DFT results

CaV<sub>2</sub>O<sub>6</sub> (calcium metavanadate) [No. 12]
functional: revPBE
remark: it relaxed far from the starting structure
mean atomic volume: 16.2 A^3/atom

sulvanite-type copper niobium selenide
functional: r²SCAN0
calculated VBM–CBM gap: 3.10 eV
measured: band gap = 2.14 eV (powder, optical absorption)

monoclinic gallium(III) sulfide
functional: HSE06
remark: the highest polar mode's
TO phonon frequency at Γ: 410 cm⁻¹
measured: Ga2S3 (γ, F-43m): zone-centre TO phonon = 9.45 THz (298 K, infrared reflectivity)

YAB (YAB) [No. 155]
functional: PBE
calculated direct gap E<sub>g</sub>^dir: 5.49 eV
measured: optical gap = 7.29 eV (vacuum-ultraviolet transmission cutoff)

Ti<sub>4</sub>AlN<sub>3</sub> MAX phase
functional: revTPSS
formation energy: -1.56 eV/atom

UN (uranium nitride) [No. 225]
functional: r²SCAN+rVV10
U spin moment: 1.50 μB
measured: ordered moment = 0.75 μB (for U)

Li2In2SiSe6 [Cc]
functional: HSE06+D3
formation energy: -0.88 eV/atom

2-manganese tetraphosphide
functional: optB86b-vdW
magnetization M: 0.00 μ_B/atom